DFT results

* SrY3HfN5 (space group C2/m, #12): r²SCAN average volume per atom 14.5 A^3/atom
* CuMgCoO3 (space group C2, #5): r2SCAN+U average volume per atom 9.6 A^3/atom
* Mn2CoSi3 (space group P6_3/mcm, #193): r²SCAN average volume per atom 12.0 A^3/atom
* HfO2 (space group P-62m), no spin: r²SCAN average volume per atom 9.7 A^3/atom [experimental value: HfO2 (P21/c): volume = 11.53 Å³/atom (diffraction)]
* AgCu2AsO4 (space group Cc, #9): r2SCAN+rVV10 average volume per atom 12.9 A^3/atom
* La2NiMnO6 (space group P-1): r2SCAN+U average volume per atom 12.2 A^3/atom
* Mg3TeO5 (space group P3_121, #152), spin-unpolarized: r2SCAN+U+rVV10 average volume per atom 11.4 A^3/atom
* FeSnSe2O6 (space group P-1): r2SCAN+U+rVV10 average volume per atom 14.3 A^3/atom
* K2Zn3Po4 (space group Ibam, #72), spin-unpolarized: r²SCAN average volume per atom 34.3 A^3/atom
* La2Mo2Te5 (space group C2/m, #12): r2SCAN+rVV10 average volume per atom 29.9 A^3/atom
* SrHfS3 (space group C2/m): r2SCAN+rVV10 average volume per atom 24.1 A^3/atom
* LiMg2Si4N7 (space group P2_1, #4): HSE average volume per atom 10.1 A^3/atom